[PET-OMAD-S (machine-learned potential)] TaNbP2 in Imm2, +2% biaxial strain in the (001) plane: volume per atom = 15.8 Å³/atom
[PBE] orthorhombic HfZrNb2O8 in C222: volume per atom = 13.9 Å³/atom
[PET-OMAD-S (machine-learned potential)] PdB3P3 in Amm2: volume per atom = 15.8 Å³/atom
[MACE-MPA-0 (machine-learned potential)] tetragonal PtNiCuAl in P4mm: E_f = -0.35 eV atom⁻¹
[PBE] trigonal Ba2CrMnO6 in P-3m1, -1% biaxial strain in the (0001) plane: total magnetic moment per atom = 0.38 Bohr magnetons per atom
[PBEsol+D3(BJ)] rhombohedral Al2TeSe in R3m: electron band mass = 0.34 m_0
[r2SCAN] orthorhombic HfMoSi2 in Pmm2: electronic DOS in a window of about ±0.2 eV centered on the Fermi energy = 0.422 states/eV per atom, mean Fermi speed = 5.793 10⁵ m/s
[PBEsol] SnNb2O6 in R3 (remark: doubtful): orientationally averaged effective hole mass (harmonic average) = 3.225 m_0
[PBE] tetragonal Co3Ni3Cd2C2 in P4mm: E_f = 0.04 eV atom⁻¹
[r2SCAN] trigonal GaAlN2 in P3m1, +3% biaxial strain in the (0001) plane, other dimensions held: direction-averaged optical dielectric constant = 4.947, polarization-averaged long-wavelength refractive index = 2.224, birefringence n∥ − n⊥ relative to the optic axis = 0.007; vs experiment: Al0.5Ga0.5N (alloy, P63mc): electronic permittivity 4.4 (film, in the basal plane, infrared ellipsometry)
[r2SCAN] NbMoO5 in Amm2: total magnetic moment per atom = 0.13 Bohr magnetons per atom
[PBE] hexagonal PrFe3Ge2 in P6/mmm: volume per atom = 16.0 Å³/atom
[LDA] orthorhombic NaSrTa2O6 in Cmmm, -2% biaxial strain in the (001) plane: electronic DOS in a window of about ±0.2 eV centered on the Fermi energy = 0.169 states/eV per atom, strain energy = 9.272 meV/atom, mean in-plane stress σ∥ (positive = tensile) = -5.943 GPa
[PBEsol] RhCoPt2 in C2/m, +1% uniaxial strain along [001]: total magnetic moment per atom = 0.75 Bohr magnetons per atom
[PBE+U] orthorhombic Cs2Ni6O7 in Pnnm: largest atomic spin magnetic moment = 1.770 μ_B
[PBE+D3(BJ)] orthorhombic Ta2NbMoSe8 in Imm2, +3.6% biaxial strain in the (010) plane: strain energy = 30.90 meV/atom, mean in-plane stress σ∥ (positive = tensile) = 6.369 GPa
[CHGNet 0.3.0 (machine-learned potential)] rhombohedral Si2GeSn in R3m, -1.5% uniaxial strain along [11-20], other dimensions held (remark: doubtful: it relaxed to a cell whose proportions differ from the given one's by over 8%): strain energy = 1.064 meV/atom, uniaxial normal stress (compression negative) = -0.962 GPa
[PBEsol] Pb2TiSnO6 in R3m: calculated band-gap energy = 2.52 eV
[PET-MAD-S 1.6 (machine-learned potential)] orthorhombic SnSi3C2Ge2 in Pmm2, +2.4% biaxial strain in the (100) plane (remark: doubtful: it relaxed to a cell whose proportions differ from the given one's by over 8%): strain energy = 11.08 meV/atom, mean in-plane stress σ∥ (positive = tensile) = 4.591 GPa
[PBEsol+D3(BJ)] tetragonal HgCl (mercurous chloride) in I4/mmm, +1% biaxial strain in the (100) plane: calculated band-gap energy = 2.28 eV; vs experiment: unstrained HgCl (I4/mmm): band gap 3.5 eV
[PBE] monoclinic Zr3NiSi4 in Pm: electronic DOS in a window of about ±0.2 eV centered on the Fermi energy = 0.564 states/eV per atom
[PBE] wurtzite boron nitride (remark: without LO-TO splitting): highest Γ-point phonon frequency = 1114 1/cm; vs experiment: BN (hexagonal, P63/mmc): highest zone-centre phonon 1370 cm⁻¹ (Lorentz oscillator parameters from literature infrared data)
[PBEsol] hcp Cu in P63/mmc, -1% biaxial strain in the (0001) plane: volume per atom = 11.2 Å³/atom; vs experiment: unstrained Cu (Fm-3m): volume 11.79 Å³/atom (293 K, diffraction)
[optB88-vdW] trigonal TaRuN2 in P3m1, at 10 GPa: calculated band-gap energy = 0.00 eV
[LDA] double perovskite Ba2FeMoO6 in Fm-3m (remark: doubtful: it includes the strain energy of another functional's geometry): E_f = -2.78 eV atom⁻¹
[LAK] cubic PtMn3 in Pm-3m (remark: not the ground state; doubtful): volume per atom = 16.1 Å³/atom
[MACE-MPA-0 (machine-learned potential)] monoclinic HfRu2IrO8 in C2/m, +2.4% uniaxial strain along [100], other dimensions held: strain energy = 5.363 meV/atom, uniaxial normal stress (compression negative) = 6.290 GPa
[PET-MAD-S 1.6 (machine-learned potential)] trigonal Ti3Nb3Al2C4 in P3m1: lowest zone-centre optic mode frequency (negative when imaginary) = 76.76 1/cm
[r2SCAN] LuAl2GaO6 in R3: calculated band-gap energy = 5.04 eV
[MACE-MPA-0 (machine-learned potential)] ZnCdSn2O6 in R3: shear modulus (VRH average) = 35.56 GPa, E_VRH = 97.70 GPa, elastic constant C11 = 248.1 GPa, elastic constant C12 = 124.5 GPa, elastic constant C13 = 74.89 GPa, elastic constant C33 = 162.1 GPa
[PBEsol] orthorhombic PbCd2SeTe2 in Imm2: volume per atom = 35.7 Å³/atom
[LDA] orthorhombic BaCoOSe in Cmcm: electronic DOS in a window of about ±0.2 eV centered on the Fermi energy = 0.720 states/eV per atom, spin polarization near EF = -52.81 %, largest atomic spin magnetic moment = 2.195 μ_B